First-principles data

Q: What does DFT (PBEsol) give for Co2AgNi5 in P2, monoclinic?
A: The density of states within about 0.2 eV of the Fermi level is 1.266 states/eV per atom, the spin polarisation near the Fermi level is -73.15 % and the largest spin moment on one atom is 1.713 μB.

Q: What does r2SCAN meta-GGA give for cubic LaAlO3 in Pm-3m, cubic (ε_biax = +2% in the (001) plane)?
A: The volume is 11.1 Å³ per atom.
In the lab, unstrained LaAlO3 (Pm-3m) shows a volume of 11.08 Å³/atom (diffraction).

Task: estimate the HSE06 hybrid DFT result for CuPbMg2O4 in Pmm2, orthorhombic.
Answer: theoretical band gap 1.99 eV

Task: estimate the HSE06+D3 result for Sn2PtS3Se3 in P3m1, trigonal (ε_biax = -1.6% in the (0001) plane).
Answer: volume 22.9 Å³ per atom